Benchmark for alpha-quartz SiO2

### Volume
| source | value | notes |
|---|---|---|
| expt. | 13.03 Å³/atom | diffraction |
| expt. | 12.55 Å³/atom | diffraction |
| expt. | 12.56 Å³/atom | 298 K, diffraction |
| expt. | 12.58 Å³/atom | diffraction |
| AM05 | 12.45 Å³/atom | calculated |
| SevenNet-l3i5 (machine-learned potential) | 13.42 Å³/atom | calculated |
| rigid-ion Morse (force field) | 12.68 Å³/atom | calculated |
| PBE+D2 | 12.47 Å³/atom | calculated |
| PBE+D3(BJ) | 12.15 Å³/atom | calculated |
| DFT (PBE) | 13.38 Å³/atom | calculated |
| r2SCAN meta-GGA | 12.63 Å³/atom | calculated |
| DFT-LDA | 12.19 Å³/atom | calculated |
| r2SCAN0 | 12.49 Å³/atom | calculated |
| SCAN | 12.58 Å³/atom | calculated |
| DFT (PBEsol) | 12.86 Å³/atom | calculated |
| non-SCC DFTB (tight binding) | 12.3 Å³/atom | calculated |
| PBE0 | 13.08 Å³/atom | calculated |
| vdW-DF-C09 | 11.72 Å³/atom | calculated |

### Density
| source | value | notes |
|---|---|---|
| expt. | 2.65 g/cm³ | β-quartz (low-temperature form, trigonal), 293 K |
| expt. | 2.649 g/cm³ | α-quartz, 293 K, X-ray density |
| expt. | 2.6 g/cm³ | quartz, citrine variety |
| expt. | 2651 kg/m³, or 2.651 g/cm³ | quartz, single crystal, trigonal 32 |
| r2SCAN+rVV10 | 2.71 g/cm³ | calculated |
| r2SCAN meta-GGA | 2.63 g/cm³ | calculated |
| HSE06 hybrid DFT | 2.535 g/cm³ | calculated |
| DFT (PBE) | 2.48 g/cm³ | calculated |
| derived from the RPA on the volume (on r2SCAN's orbitals) | 2.632 g/cm³ | calculated |
| DFT-LDA | 2.7 g/cm³ | calculated |
| PBE0 | 2.54 g/cm³ | calculated |
| DFT (PBEsol) | 2.579 g/cm³ | calculated |
| r2SCAN+U | 2.63 g/cm³ | calculated |
| r2SCAN0 | 2.65 g/cm³ | calculated |

### Young's modulus
| source | value | notes |
|---|---|---|
| expt. | 75.8 GPa | quartz, single crystal, whisker, 2-10 micron |
| expt. | 95.6 GPa | single crystal, Hill average of measured single-crystal constants |
| expt. | 76 GPa | quartz, single crystal, whisker, tensile along whisker axis |
| SevenNet-l3i5 (machine-learned potential) | 84.68 GPa | calculated |
| Vashishta (force field) | 66.31 GPa | calculated |
| r2SCAN+U | 96 GPa | calculated |
| PET-OMAD-S (machine-learned potential) | 87.55 GPa | calculated |
| DFT (PBEsol) | 82.15 GPa | calculated |
| Tersoff (force field) | 87.04 GPa | calculated |
| r2SCAN+rVV10 | 100 GPa | calculated |
| non-SCC DFTB (tight binding) | 71.22 GPa | calculated |
| CHGNet 0.3.0 (machine-learned potential) | 88.62 GPa | calculated |
| DFT-LDA | 83.64 GPa | calculated |
| r2SCAN meta-GGA | 96 GPa | calculated |
| DFT (PBE) | 88 GPa | calculated |
| AM05 | 84.94 GPa | calculated |
| BKS (force field) | 92.68 GPa | calculated |

### Lattice constant c
| source | value | notes |
|---|---|---|
| expt. | 5.405 Å | α-quartz |
| DFT (PBE) | 5.518 Å | calculated |
| DFT-LDA | 5.381 Å | calculated |
| r2SCAN meta-GGA | 5.422 Å | calculated |
| DFT (PBEsol) | 5.452 Å | calculated |
| HSE06 hybrid DFT | 5.466 Å | calculated |

### Electronic dielectric constant
| source | value | notes |
|---|---|---|
| expt. | 2.4 | α-quartz |
| DFT (PBEsol) | 2.481 | calculated |
| HSE06 hybrid DFT | 2.34 | calculated |
| r2SCAN meta-GGA | 2.38 | calculated |
| PBEsol+D3(BJ)-ATM | 2.547 | calculated |
| r2SCAN shifted to the HSE06 gap | 2.32 | calculated |
| PBEsol+D3(BJ) | 2.489 | calculated |
| DFT-LDA | 2.497 | calculated |
| r2SCAN+D3(BJ)-ATM | 2.405 | calculated |
| PBE+D3(BJ) | 2.424 | calculated |
| DFT (PBE) | 2.418 | calculated |

### C12
| source | value | notes |
|---|---|---|
| expt. | 7.04 GPa | quartz, single crystal |
| expt. | 6.87 GPa | quartz, single crystal |
| rigid-ion Morse (force field) | 8.82 GPa | calculated |
| r2SCAN meta-GGA | 8.4 GPa | calculated |
| PET-OMAD-S (machine-learned potential) | 6.73 GPa | calculated |
| AM05 | -4.39 GPa | calculated |
| PBE+D3(BJ) | 9.55 GPa | calculated |
| DFT (PBE) | 6.17 GPa | calculated |
| SevenNet-l3i5 (machine-learned potential) | -1.43 GPa | calculated |
| DFT-LDA | 24.8 GPa | calculated |
| non-SCC DFTB (tight binding) | 2.02 GPa | calculated |
| DFT (PBEsol) | 2.97 GPa | calculated |
| MACE-MPA-0 (machine-learned potential) | 1.3 GPa | calculated |
| SevenNet-0 (machine-learned potential) | -0.8 GPa | calculated |
| Vashishta (force field) | 19.63 GPa | calculated |

### Lattice constant a
| source | value | notes |
|---|---|---|
| expt. | 4.9 Å | quartz |
| expt. | 4.913 Å | α-quartz |
| HSE06 hybrid DFT | 4.98 Å | calculated |
| DFT-LDA | 4.877 Å | calculated |
| r2SCAN meta-GGA | 4.924 Å | calculated |
| DFT (PBE) | 5.025 Å | calculated |
| DFT (PBEsol) | 4.958 Å | calculated |

### Longitudinal speed of sound
| source | value | notes |
|---|---|---|
| expt. | 5970 m/s, or 5.97 km/s | quartz, mean over crystal orientations |
| SevenNet-l3i5 (machine-learned potential) | 5.854 km/s | calculated |
| PET-OMat-S (machine-learned potential) | 6.251 km/s | calculated |
| rigid-ion Morse (force field) | 5.932 km/s | calculated |
| non-SCC DFTB (tight binding) | 5.133 km/s | calculated |
| r2SCAN meta-GGA | 6.07 km/s | calculated |
| DFT-LDA | 5.716 km/s | calculated |
| AM05 | 5.846 km/s | calculated |
| PBE+D3(BJ) | 5.913 km/s | calculated |
| Vashishta (force field) | 5.322 km/s | calculated |
| CHGNet 0.3.0 (machine-learned potential) | 6.283 km/s | calculated |
| MACE-MPA-0 (machine-learned potential) | 6.064 km/s | calculated |
| SevenNet-0 (machine-learned potential) | 6.088 km/s | calculated |
| DFT (PBE) | 5.949 km/s | calculated |
| DFT (PBEsol) | 5.649 km/s | calculated |

### Lattice thermal conductivity at 300 K
| source | value | notes |
|---|---|---|
| expt. | 7.6 W/(m K) | thermal conductivity, low-quartz, 298 K, average over crystal directions |
| Boltzmann equation in PET-MAD, on a structure that the potential relaxed and DFT didn't, by the Boltzmann equation in a learned potential | 6.65 W/(m K) | calculated |
| r2SCAN meta-GGA | 6.904 W/(m K) | calculated |
| Boltzmann equation in the hybrid HSE06, by the Boltzmann equation in HSE06 | 4.74 W/(m K) | calculated |
| PET-MAD-S 1.6 (machine-learned potential) | 6.502 W/(m K) | calculated |
| PET-OMat-S (machine-learned potential) | 5.615 W/(m K) | calculated |
| Boltzmann equation in r2SCAN | 5.98 W/(m K) | calculated |
| Boltzmann equation in r2SCAN+rVV10 | 7.96 W/(m K) | calculated |
| DFT (PBEsol) | 5.184 W/(m K) | calculated |
| PET-OMAD-S (machine-learned potential) | 5.402 W/(m K) | calculated |
| PET-OMat-S+D3(BJ) (machine-learned potential) | 7.313 W/(m K) | calculated |

### Shear modulus
| source | value | notes |
|---|---|---|
| expt. | 45 GPa | quartz, isotropic polycrystalline average |
| expt. | 44.3 GPa | 295 K, Voigt-Reuss-Hill average of measured elastic constants |
| expt. | 44.1 GPa | single crystal, Hill average of measured single-crystal constants |
| expt. | 45.6 GPa | quartz, isotropic polycrystalline average |
| PBE+D3(BJ) | 41.27 GPa | calculated |
| AM05 | 42.07 GPa | calculated |
| DFT-LDA | 34.33 GPa | calculated |
| r2SCAN+U | 44 GPa | calculated |
| PET-OMAD-S (machine-learned potential) | 40.87 GPa | calculated |
| r2SCAN+rVV10 | 45 GPa | calculated |
| r2SCAN meta-GGA | 44 GPa | calculated |
| CHGNet 0.3.0 (machine-learned potential) | 37.98 GPa | calculated |
| Tersoff (force field) | 33.51 GPa | calculated |
| Vashishta (force field) | 27.35 GPa | calculated |
| DFT (PBE) | 42.4 GPa | calculated |
| rigid-ion Morse (force field) | 40.72 GPa | calculated |
| non-SCC DFTB (tight binding) | 34.99 GPa | calculated |
| DFT (PBEsol) | 39.49 GPa | calculated |